When InAl3BAs5 (No. 160) is calculated with DFT-HSE06, the calculated direct band gap is 0.275 eV.
When ordered Ga0.75Al0.25N (No. 160) is calculated with r2SCAN+D4, the calculated direct band gap is 2.681 eV. Experimentally, Ga0.75Al0.25N (alloy, P63mc) has a band gap of 3.95 eV (film, 106 nm, 300 K, spectroscopic ellipsometry).
When ordered Hg0.25Zn0.75Se (No. 156) is calculated with HISS, the calculated direct band gap is 1.546 eV and the m_h* (harmonic average over directions) is 0.355 m0.
We ran DFT-HSE06 on the (100) ordered LaP0.2As0.8 surface (No. 71) (film thickness 4.3 Å) and found that its calculated direct band gap is 1.464 eV.
We ran DFT-HSE06 on the (11-20) CaSnN2 surface (No. 166) (film thickness 13.2 Å) and found that its calculated direct band gap is 1.492 eV. When bulk CaSnN2 (R-3m) is measured, the band gap is 2.3 eV (UV-vis diffuse reflectance).
We ran DFT-HSE06 on the (001) Mg2GeO4 surface (No. 70) (film thickness 10.8 Å) and found that its calculated direct band gap is 4.648 eV. As measured, Mg2GeO4 (spinel, Fd-3m) has an optical gap of 5.1 eV (film, spectroscopic ellipsometry).
When K2SiH6 (P-3m1) is calculated with HISS, the calculated direct band gap is 3.517 eV.
When an ultrathin sheet of LaBrI2 (No. 63) (1-layer slab) is calculated with HSE12s, the calculated direct band gap is 3.539 eV.
We ran MS-B86bl on the (010) surface of Ga2PAs (P21/m) (9.8 Å film) and found that its calculated direct band gap is 1.124 eV. In experiments on GaP0.5As0.5 (alloy, F-43m), the smallest direct gap is 2.04 eV (polycrystal, 1e+17 carriers per cm³, 300 K, electroreflectance).
We ran DFT-HSE06 on the (001) Na4SnSe4 surface (No. 114) (film thickness 10.9 Å) and found that its calculated direct band gap is 2.617 eV.
When the (001) ordered PbS0.5Se0.5 surface (No. 141) (film thickness 9.0 Å) is calculated with DFT (LDA), the calculated direct band gap is 0.621 eV. Experimentally, bulk PbS0.5Se0.5 (alloy, Fm-3m) has a band gap of 0.33 eV (300 K).
When a sheet of In2Sb4Te9 (Cm) (2 layers) is calculated with sX-LDA, the calculated direct band gap is 0.607 eV.
When an ultrathin sheet of HfZrSSe3 (No. 8) (3-layer slab) is calculated with HISS, the calculated direct band gap is 1.578 eV.
We ran HISS on the (11-20) ordered BaS0.25Se0.75 surface (No. 166) (film thickness 9.2 Å) and found that its calculated direct band gap is 3.210 eV.
When the (100) ordered PbS0.6Se0.4 surface (No. 12) (film thickness 12.2 Å) is calculated with HSEsol+SOC, the calculated direct band gap is 1.171 eV.
When the (010) K2CdSbH surface (No. 11) (film thickness 7.2 Å) is calculated with DFT-HSE06, the calculated direct band gap is 1.844 eV.
We ran TASK on the (110) surface of MgCuP (F-43m) (4.1 Å film) and found that its calculated direct band gap is 1.543 eV.
When a film with its surfaces parallel to the (110) planes of La3CuO6 (thickness: approx. 10 Å, indexing: ordered cell) is calculated with HSEsol, the calculated direct band gap is 2.114 eV.
We ran DFT-HSE06 on the (110) Sr2CaBN3 surface (No. 123) (film thickness 7.8 Å) and found that its calculated direct band gap is 1.804 eV.
When ordered Mg0.5Zn0.5O (No. 33) is calculated with DFT-HSE06, the calculated direct band gap is 3.878 eV. When Mg0.5Zn0.5O (alloy, P63mc) is measured, the band gap is 4.5 eV (film).
We ran DFT-HSE06 on the (010) surface of wolframite-type GaTaO4 (P2/c) (5.6 Å film) (remark: doubtful: the cells may differ in a second way, such as a distortion that only some of them made, so their differences needn't come from the stated change) and found that its calculated direct band gap is 5.480 eV.
When the (11-20) ordered Ba0.5Sr0.5Te surface (No. 160) (film thickness 4.7 Å) is calculated with HISS, the calculated direct band gap is 2.757 eV.
When a sheet of In6TeS3Se2 (Cm) (2 layers) is calculated with PBE0@PBE, the calculated direct band gap is 2.462 eV.
When a (001) film of InVO4 (about 7 Å thick) is calculated with DFT-HSE06, the calculated direct band gap is 3.183 eV.
When the (100) surface of alpha-TeO2 (P41212) (12.1 Å film) is calculated with HSE03, the calculated direct band gap is 3.885 eV. When bulk TeO2 (alpha-TeO2 (paratellurite), P41212) is measured, the smallest direct gap is 3.79 eV (powder, diffuse reflectance spectroscopy).
When ordered PbSe0.5Te0.5 (No. 31) is calculated with DFT-HSE06, the calculated direct band gap is 0.992 eV. As measured, PbSe0.5Te0.5 (alloy, Fm-3m) has a band gap of 0.3 eV (300 K, optical gap).
When the (100) SrTcO3 surface (No. 12) (film thickness 6.1 Å) is calculated with DFT-HSE06, the calculated direct band gap is 1.899 eV.
We ran TASK on the (010) BaO3 surface (No. 41) (film thickness 7.1 Å) (remark: doubtful) and found that its calculated direct band gap is 4.062 eV.
We ran DFT-r2SCAN on Sc2CSe (No. 160) and found that its calculated direct band gap is 1.012 eV.
When HfGeN2O (No. 9) is calculated with HSE03, the calculated direct band gap is 4.563 eV.
When the (11-20) BeZn4S3Te2 surface (No. 160) (film thickness 3.9 Å) is calculated with HSE12s, the calculated direct band gap is 3.794 eV.
We ran r2SCAN+rVV10 on the (11-20) Ge3Si2C surface (No. 156) (film thickness 9.2 Å) (remark: doubtful: the gap is so narrow that the bands may be crossed or inverted) and found that its calculated direct band gap is 0.294 eV.